Calculated properties

We ran SevenNet-l3i5 (machine-learned potential) on Ga2CdGeN4 in I-4 (+0.75% biaxial strain in the (001) plane) and found that its volume is 12.7 Å³ per atom.
We ran DFT-PBEsol on cubic strontium zirconium trioxide and found that its volume is 14.1 Å³ per atom. When SrZrO3 (Pnma) is measured, the volume is 13.79 Å³/atom (diffraction).
We ran PBE+D3(BJ) on Pt3S2Se4 in P-3m1 (-0.75% uniaxial strain along [11-20]) and found that its volume is 18.9 Å³ per atom.
When Na2SnWO6 in R-3 is calculated with DFT-PBEsol, the volume is 11.8 Å³ per atom.
We ran DFT-PBE on CuGaInO4 in R3m (-1.5% uniaxial strain along [11-20]) and found that its volume is 12.0 Å³ per atom.
When ordered Sn0.5Ge0.5O in P4/nmm (-0.75% biaxial strain in the (001) plane) is calculated with DFT (LDA), the volume is 14.8 Å³ per atom.
We ran DFT-PBE on HfPbS3 in Pnma (-0.5% uniaxial strain along [010]) and found that its volume is 25.0 Å³ per atom. In the lab, unstrained HfPbS3 (Pnma) shows a volume of 23.40 Å³/atom (diffraction).
When zinc-blende aluminium arsenide in F-43m is calculated with PBE+D3, the volume is 23.1 Å³ per atom. When AlAs (F-43m) is measured, the volume is 22.67 Å³/atom (diffraction).